First-principles data

Formula, Space group, Case, lab value, Theory, Remark, Result
KGeI3 (potassium germanium iodide), "R3m, No. 160", at the lattice parameters of TlGeI3, -, PBEsol, -, directionally averaged hole effective mass (harmonic mean) 0.068 mₑ
Al3 C5 Hf3, "P63/mmc, No. 194", +2% (10-10) biaxial strain, -, PBE, -, "N(E) within ~0.4 eV of E_F 0.086 states/eV per atom; strain energy per atom 12.48 meV/atom; average in-plane normal stress (+ tensile, − compressive) 8.127 GPa"
N2 Nb1 Zr1, "P-6m2, No. 187", -, -, r2SCAN, -, V/N 11.4 Å^3/atom
Au1 Mn2 Ni1 Sb2, "R3m, No. 160", under an applied pressure of 2 GPa, -, PBEsol, -, total magnetic moment per atom 1.47 μB/atom
Bi2S3 (bismuth(III) sulfide), -, 2D form, -, PBE, -, electron effective mass 0.15 mₑ
Cd1 Cs1 K1 Se2, "P-4m2, No. 115", -, -, PBEsol, -, ΔH_f -0.63 eV per atom
Ca1 Li2 O4 Sn1, "P-3m1, No. 164", -, -, LDA, -, V/N 12.6 Å^3/atom
P (phosphorus), "Cmce, No. 64", "ε_biax = +1% in the (010) plane, all other strains zero", "unstrained P (orthorhombic A17 black phosphorus, Cmce): highest zone-centre phonon 467 cm⁻¹ (Raman)", PBE+D3(BJ), without LO-TO splitting, top zone-centre optical mode 454 1/cm
Al5 As2 Ga1 N4, "P3m1, No. 156", +1.5% (0001) biaxial strain, -, PET-OMAD-S (machine-learned potential), -, V/N 14.2 Å^3/atom
Mg2 O6 Ti1 Zr1, "R3, No. 146", -, -, PBEsol, -, theoretical minimum vertical band gap 3.879 eV
Mo2SeS3, -, "sheet, +2.4% uniaxial strain along a shortest lattice vector", -, GFN1-xTB (tight binding), -, directionally averaged hole effective mass (harmonic mean) 1.231 mₑ; strain energy per atom 4.105 meV/atom; uniaxial stress (tension positive) 1.696 N/m
Co3 Mo1 Rh3 W1, "P-4m2, No. 115", -, -, PBE, -, theoretical band gap 0.00 eV
PtNiSi2, Pmn21, +0.5% uniaxial strain along [010], -, SevenNet-0 (machine-learned potential), -, V/N 13.8 Å^3/atom
Cd1 Mg1 O4 Zn2, "P3m1, No. 156", +0.75% (11-20) biaxial strain, -, PBE0@PBE, -, theoretical band gap 2.74 eV
Be4I5Br3, P1, at 0.5 GPa, -, r²SCAN+rVV10, -, directionally averaged hole effective mass (harmonic mean) 2.394 mₑ
O8 Si3 Sn1, "Cmmm, No. 65", -, -, PBEsol, -, total (electronic + ionic) dielectric constant 13.8
Sb3GaSe4Te2, -, sheet, -, PET-OMAD-S+D3(BJ) (machine-learned potential), -, lowest optical phonon frequency at Γ (imaginary shown as negative) 27.65 1/cm
B1 Hf2 Ir3 Li3, "R3m, No. 160", -, -, PET-OMat-S (machine-learned potential), -, Voigt–Reuss–Hill shear modulus 65.66 GPa; aggregate Young's modulus Y (VRH) 171.5 GPa; single-crystal elastic constant C11 280.9 GPa; single-crystal elastic constant C12 99.99 GPa; single-crystal elastic constant C13 83.49 GPa; single-crystal elastic constant C33 236.4 GPa
Sc3InAl2N6, P3m1, -, -, PBE, -, theoretical minimum vertical band gap 1.397 eV
CaI2, Pnnm, +0.8% uniaxial strain along [010], -, LDA, -, strain energy per atom 0.128 meV/atom; σ_uniaxial (tensile > 0) 0.143 GPa
Co1 Ge1 Pd1 Si1, "Pmn21, No. 31", at the lattice parameters of CoNiGeSi, -, r2SCAN, -, N(E) within ~0.2 eV of E_F 0.248 states/eV per atom
Hf1 O6 Sr2 Ti1, "P4/mmm, No. 123", -3% axial strain in the [100] direction, -, CHGNet 0.3.0+D3(BJ) (machine-learned potential), -, V/N 12.9 Å^3/atom
Mo5 Ni1, "P-6m2, No. 187", -, -, PBE, -, V/N 15.2 Å^3/atom
Ni (nickel), -, -, "bulk modulus 188 GPa (fcc, 0 K)", PBE, -, bulk modulus B_0 197 GPa
WS3 (tungsten trisulphide), "Pm-3m, No. 221", +1.5% (001) biaxial strain, -, r2SCAN, doubtful, lowest optical phonon frequency at Γ (imaginary shown as negative) -107.6 1/cm
In2 Se1 Te1, "R3m, No. 160", -, -, PET-OMAD-S+D3(BJ) (machine-learned potential), -, single-crystal elastic constant C44 13.10 GPa; Poisson's ratio (Hill) 0.300
ZrS2 (zirconium(IV) sulfide), -, 2D form, -, LDA, -, lowest optical phonon frequency at Γ (imaginary shown as negative) 166.2 1/cm
C2 Si1 Sn1, "P63mc, No. 186", -, -, r2SCAN, -, electron effective mass 0.31 mₑ
Pt3 Sn2 Zn3, "Pmm2, No. 25", -, -, PBEsol, -, V/N 16.3 Å^3/atom
GeSi4C, P3m1, +1% biaxial strain in the (0001) plane, -, LDA, -, N(E) within ~0.2 eV of E_F 0.121 states/eV per atom
Al1 As2 In5 P4, "Cm, No. 8", "ε_biax = +3% in the (001) plane, all other strains zero", -, PBEsol, -, "strain energy per atom 20.97 meV/atom; average in-plane normal stress (+ tensile, − compressive) 4.137 GPa"
Ge1 P2 Pb1, "P3m1, No. 156", -, -, LDA, -, ΔH_f 0.19 eV per atom